* In5N3As2 [I-4m2]: PET-OMat-S (machine-learned potential) atomic volume 21 A^3/atom
* ordered Cd₀.₅Hg₀.₅Se [No. 160]: SevenNet-l3i5 (machine-learned potential) atomic volume 30 A^3/atom
* RbNbO₃ (rubidium niobate) [No. 99]: DFT (PBEsol) atomic volume 16 A^3/atom [measured: RbNbO3 (P-1): volume 17.24 Å³/atom (diffraction)]
* ordered InAs₀.₂₅P₀.₇₅ [No. 8], Cm order with 46% unlike pairs: GFN1-xTB (tight binding) atomic volume 27 A^3/atom